r²SCAN run on MgNbN₂ (C2/m, No. 12) finished: formation energy = -1.22 eV atom⁻¹
r2SCAN+rVV10 run on CdI2-type MgI₂ (P-3m1, No. 164) finished: formation energy = -1.22 eV atom⁻¹ [measured: formation enthalpy = -368.5 kJ/mol (powder, 298 K, solution calorimetry)]